At the DFT (r2SCAN) level, AgZn2Al (space group No. 25) shows an atomic volume of 15.3 Å3/atom.
At the r2SCAN+rVV10 level, Bi2ZnO4 (space group No. 12) shows a modulus of elasticity in shear of 33 GPa and an elastic modulus (E) of 85 GPa.
According to r2SCAN+rVV10, CaYIr4 (space group No. 216) has an atomic volume of 17.6 Å3/atom.
According to r2SCAN+D4, Al2Se3 (space group R-3m) has a formation enthalpy of -0.92 eV per atom. In the lab, Al2Se3 (hexagonal) shows a formation enthalpy of -567 kJ/mol (298.15 K).
At the DFT (r2SCAN) level, the (311) facet of TiTaRe2 (space group No. 225) shows a surface energy per unit area of 3.58 J/m^2.
According to hybrid DFT (HSE06), Cs2Li3GaO4 (space group Ibam) has a theoretical smallest direct band-gap energy Eg,dir of 5.51 eV.
According to DFT (r2SCAN), the (101) facet of ZrNiAu (space group No. 62) (nonmagnetic calculation) has a surface energy per unit area of 1.69 J/m^2.
At the DFT (r2SCAN) level, ZnAl2GeN4 (space group I-42m) shows an optical dielectric constant calculated with r2SCAN of 4.85.
At the r2SCAN+U level, YVO3 (space group Pnma) shows a formation enthalpy of -3.29 eV per atom.
According to r2SCAN+U, Ca5Co3Si4O16 (space group No. 2) has a modulus of elasticity in shear of 52 GPa and an elastic modulus (E) of 134 GPa.
According to r2SCAN+rVV10, BiNiSe (space group P213) has a volumetric mass density of 9.69 g/cm3, an E_hull (compound itself excluded from the hull) of -1 meV/atom, a cohesive energy of 3.64 eV per atom and a total density of states (TDOS) at EF of 0.46 per eV per atom.
According to G0W0 from r2SCAN (with r2SCAN's spin-orbit coupling added), AgGaGeSe4 (space group No. 82) has a theoretical lowest direct G₀W₀ quasiparticle gap including SOC of 2.30 eV and a lowest direct bandgap relative to the fundamental bandgap (one-shot GW with spin-orbit interaction) of 0.00 eV.
According to r2SCAN+rVV10, the (110) surface of ZnBeSi2N4 (space group I-4) (remark: from the mean of two faces 0.9 eV apart) has an electron affinity (semilocal DFT) of 2.67 eV and an ionisation energy I at the semilocal level of 6.66 eV.
At the DFT (r2SCAN) level, MgPd6In (space group No. 225) shows a modulus of elasticity in shear of 36 GPa and an elastic modulus (E) of 99 GPa.
According to r2SCANh, Tl8HfTi7W8O40F8 (space group Cm) has a theoretical band-gap energy (incl. SOC) of 4.10 eV, a volumetric mass density of 6.69 g/cm3 and an E_hull (compound itself excluded from the hull) of 30 meV/atom.
At the r2SCAN+rVV10 level, Cs3SnTe3 (space group No. 15) shows an atomic volume of 45.7 Å3/atom. Measurements on Cs3SnTe3 (C2/c) find a volume of 45.48 Å³/atom (223 K, diffraction).
At the hybrid DFT (HSE06) level, NaSrMnH6 (space group No. 216) shows a theoretical VBM–CBM gap of 2.71 eV.
According to r2SCAN+U, CaMn2O4 (space group No. 57) has a formation energy of a surface O vacancy of 3.93 eV.
According to DFT (r2SCAN), MnAg20Au15 (space group No. 25) has a theoretical VBM–CBM gap of 0.00 eV.
According to DFT (r2SCAN), the (010) facet of AgMg2InSe4 (space group No. 8) has a r2SCAN-calculated energy of nondissociative adsorption of H2 of -0.14 eV.
At the hybrid DFT (HSE06) level, MgZnS2 (space group No. 115) shows a theoretical VBM–CBM gap of 3.82 eV.
At the DFT (r2SCAN) level, Zr2NbB6 (space group No. 191) shows a modulus of elasticity in shear of 229 GPa and an elastic modulus (E) of 531 GPa.
At the DFT (r2SCAN) level, the (510) facet of Mn4Co5Ga (space group No. 12) (remark: on (510), next to Co and Mn) shows a r2SCAN E_act for surface dissociation of N2 (gas-phase initial state) of 0.05 eV, a r2SCAN activation energy for dissociation of adsorbed N2 of 1.04 eV, a r2SCAN TS energy for N2 dissociation relative to the gas-phase molecule and clean surface of 0.047 eV and an adsorption energy ΔE_ads of N2 dissociated into neighboring fragments, calculated with r2SCAN of -2.20 eV.
At the DFT (r2SCAN) level, NaAsTeO6 (space group No. 163) shows a modulus of elasticity in shear of 42 GPa and an elastic modulus (E) of 106 GPa.